First-principles data

PBEsol+DMFT predicts that bcc Nb (-1.5% uniaxial strain parallel to [001]) has a calculated VBM–CBM gap of 0.00 eV. Measurements on unstrained Nb (Im-3m) find a band gap of 0 eV (a metal, no gap).
PBEsol predicts that Ti₃RuCN (Amm2) (using the HfTi₃CN cell parameters) has a calculated VBM–CBM gap of 0.00 eV.
HISS predicts that Sr3Ca2ZnN3Cl3 (Cm) has a calculated VBM–CBM gap of 3.70 eV.
HSE06 gives VZrGe (I4/mmm) a calculated VBM–CBM gap of 0.00 eV.
r2SCAN0 predicts that CsSiS3 (P-1) (-1.5% uniaxial strain along [100]) has a calculated VBM–CBM gap of 4.24 eV.
DD-r2SCANH gives SbS2 (C2/m) (+1% biaxial strain in the (001) plane) a calculated VBM–CBM gap of 1.39 eV.
ωB97X gives zinc-blende GaAs (F4̄3m) (-1% (110) biaxial strain) a calculated VBM–CBM gap of 5.58 eV. Experimentally, unstrained GaAs (cubic, F-43m) has a band gap of 1.42 eV (direct).
DD-r2SCANH gives Al₂Cd₂Se₅ (P3̄m1) a calculated VBM–CBM gap of 1.87 eV.
GW (G0W0 from r2SCAN) gives Rb₂SF₄Cl₂ (I4/m) a calculated VBM–CBM gap of 4.62 eV.
PBEsol+D3(BJ) gives As₂Se₃ (C2/m) (-0.5% uniaxial strain parallel to [010]) (remark: doubtful: the gap is so narrow that the bands may be crossed or inverted) a calculated VBM–CBM gap of 0.14 eV. Experiment gives unstrained As2Se3 (amorphous) an optical gap of 1.76 eV (298 K, Tauc gap).
HSE06 predicts that Nb₂Ta₂CN (Pm) has a calculated VBM–CBM gap of 0.00 eV.
PBEsol gives SnCd₄Se₃Te₂ (R3m) (using the Pb₄SnSe₃Te₂ cell parameters) (remark: doubtful: a control may not isolate what it is meant to, or may not be quite as described) a calculated VBM–CBM gap of 0.00 eV.
optB88-vdW gives GaSrN (P4/nmm) a calculated VBM–CBM gap of 0.00 eV.
PBEsol predicts that SrCa3Ag6In2 (Pm) has a calculated VBM–CBM gap of 0.00 eV.
LDA gives ZnSc2O (R3m) a calculated VBM–CBM gap of 0.00 eV.
PBEsol gives Ag₂PtZr (Cmcm) a calculated VBM–CBM gap of 0.00 eV.
HSE06 predicts that Au₂MgSiSe₄ (Pmn2₁) has a calculated VBM–CBM gap of 2.11 eV.
HSE06 gives NiY₂Mg (Cmmm) a calculated VBM–CBM gap of 0.00 eV.
WC predicts that TlLa₃C (Pm3̄m) has a calculated VBM–CBM gap of 0.00 eV.
HSE06 gives MgBa₂Sb₂ (Cmc2₁) (using the Ba₂MgBi₂ cell parameters) a calculated VBM–CBM gap of 1.29 eV.
r2SCAN predicts that zinc-blende BeO (-3% (001) biaxial strain) has a calculated VBM–CBM gap of 7.61 eV. In the lab, unstrained BeO (P63mc) shows a band gap of 10.59 eV (ground-state structure, not zinc-blende).
HSE06 predicts that BiCuO4 (Cmmm) (+1% biaxial strain in the (001) plane, other dimensions held) has a calculated VBM–CBM gap of 0.00 eV.
DSH predicts that WBa₂O₅ (Pnma) (+2% uniaxial strain parallel to [001]) has a calculated VBM–CBM gap of 5.50 eV. Experimentally, unstrained WBa2O5 (Pnma) has a band gap of 3.9 eV (powder, UV-vis diffuse reflectance).
rMS-RPBEl predicts that Al₂CdSe₄ (I4̄2m) has a calculated VBM–CBM gap of 2.12 eV. In experiments on Al2CdSe4 (I-4), the band gap is 3.08 eV (13 K, optical energy gap).